DFT results

Ba2AsVO6 (Amm2) / PBE (remark: doubtful: the k-mesh, or the interpolation on it, may be too coarse) / maximum local spin moment: 0.668 μ_B
RuZrSr₂O₆ (No. 87), +3.6% strain along [100], no Poisson relaxation / PBEsol / avg. NN distance r_NN: 2.127 angstrom / shortest bond length from Ru to its first coordination sphere: 1.974 angstrom / longest Ru–neighbour distance in the first coordination sphere: 2.000 angstrom
zinc-blende gallium arsenide / PBE+D3(BJ) / Hill-averaged shear modulus G_H: 42.46 GPa / isotropic Young's modulus in the Voigt–Reuss–Hill (VRH) scheme: 105.6 GPa / elastic tensor component C11: 107.3 GPa / elastic tensor component C12: 49.04 GPa / elastic tensor component C44: 54.69 GPa; vs experimental value: shear modulus 46.6 GPa, Young's modulus 120.4 GPa (zincblende, isotropic polycrystal average), C11 119 GPa (300 K), C12 53.8 GPa (zincblende, 300 K, recommended value), C44 59.4 GPa (at room temperature, on a single crystal)
MgGeSe2, sheet / PBEsol (remark: doubtful) / conduction band minimum below the vacuum level: 5.62 eV
Ti₂Te₃ (No. 163), uniaxially strained by -0.8% along [0001] / r2SCAN / average lateral strain: 0.221 %
Al₂CuB₆ (No. 12), under biaxial strain of -2.4% in the (001) plane / PBEsol / mean atomic volume: 8.2 Å3/atom
Ti₅Se₄ (No. 87), under biaxial strain of +1.5% in the (001) plane / r2SCAN / mean atomic volume: 18.6 Å3/atom
pyrochlore Pb2Ta2O7 (Fd-3m) / PBE / mean atomic volume: 14.4 Å3/atom
NiLa₂O₄ (No. 69), sheared by +1.5% between the [110] and [001] axes / PBE (remark: doubtful) / harmonic average of the effective mass of holes over crystal directions: 0.530 mₑ
IrNi (No. 227) / MS2 (remark: doubtful: the average over energy may be far from the value at the Fermi level itself, and can even change the other way) / density of electronic states g(E) within roughly 0.4 eV on either side of the Fermi level: 0.962 states/eV per atom
ordered Ta₅Ge₁.₅Si₁.₅ (No. 42) / PBE / lattice parameter a: 9.350 angstrom / b: 12.04 angstrom / c: 9.349 angstrom / density ρ: 13.33 g/cm^3 / avg. NN distance r_NN: 2.615 angstrom / shortest bond length from Ge to its first coordination sphere: 2.493 angstrom
In₆P₄SbAs (No. 8) / GFN1-xTB (tight binding) / softest optical mode frequency at q = 0 (negative if unstable): 24.37 cm-1
LuMgKN₂ (No. 115), pressurized to 3 GPa / PBEsol / electron effective mass m*: 0.34 mₑ
boron nitride, two-dimensional (2D) nanosheet, in-plane ε_xx = ε_yy = +0.8% / PBE / conduction band minimum below the vacuum level: 1.23 eV
V₆Cs₂O₁₃ (No. 12) / r2SCAN / net magnetic moment μ: 0.00 μB/atom
Hg₅CdTe₆ (No. 5), under biaxial strain of +3% in the (001) plane / HSE06@PBE / theoretical band-gap energy: 1.15 eV
arsenic, two-dimensional (2D) nanosheet, uniaxial strain of +2% in the sheet plane, transverse to the shortest primitive vector / PBEsol / conduction band minimum below the vacuum level: 3.86 eV
scandium(III) telluride (No. 166) / PBE+D3(BJ) / formation enthalpy: -1.18 eV/atom
Cr₄FeMnS₈ (No. 216) / PBEsol (remark: not the ground state) / net magnetic moment μ: 1.44 μB/atom
Ge4S5Se3, sheet, on the lattice of Sn4S5Se3 / LDA (remark: doubtful) / conduction band minimum below the vacuum level: 6.21 eV
wurtzite cadmium selenide (No. 186) / PBE / mean atomic volume: 29.9 Å3/atom; vs experimental value: volume 28.05 Å³/atom (diffraction)
VTaS₂Se₂ (No. 156) / PBE+D3(BJ) / mean atomic volume: 19.1 Å3/atom
ordered NaLiS₀.₅Se₀.₅ (No. 160) / PBEsol / compression modulus: 32 GPa
zirconium disulfide, two-dimensional (2D) nanosheet / GFN1-xTB (tight binding) / softest optical mode frequency at q = 0 (negative if unstable): 164.2 cm-1
AlInCuCo (No. 99) / r2SCAN (remark: doubtful: it includes the strain energy of another functional's geometry) / formation enthalpy: -0.14 eV/atom
Be₂CaGe₂ (No. 129) / PBEsol / density of electronic states g(E) within roughly 0.2 eV on either side of the Fermi level: 0.160 states/eV per atom
AlLiCs₂I₆ (No. 123) / PBE / density ρ: 4.212 g/cm^3 / avg. NN distance r_NN: 3.054 angstrom / lattice parameter a: 5.880 angstrom / c: 12.10 angstrom / mean distance d_avg of the 6 nearest atoms from the Li site: 3.101 angstrom
ZnHgCdTe₃ (No. 156) / r2SCAN / theoretical E_g^dir: 0.495 eV
nickel monoaluminide (No. 166) / LDA / density ρ: 5.989 g/cm^3 / avg. NN distance r_NN: 2.457 angstrom / lattice parameter a: 2.681 angstrom / c: 11.45 angstrom / mean distance d_avg of the 12 nearest atoms from the Al site: 2.569 angstrom; vs experimental value: NiAl (B2, Pm-3m): density 5.9 g/cm³ (approximate)
zinc-blende cupric oxide, pressurized to 1 GPa / SCAN / density of electronic states g(E) within roughly 0.2 eV on either side of the Fermi level: 1.060 states/eV per atom / Fermi-surface average of v_F: 3.028 10⁵ m/s
Al₂In₃BN₆ (No. 157) / PBEsol / mean atomic volume: 12.0 Å3/atom
gold (No. 225) / r2SCAN / compression modulus: 156 GPa; vs experimental value: bulk modulus 167 GPa (fcc, commercial purity)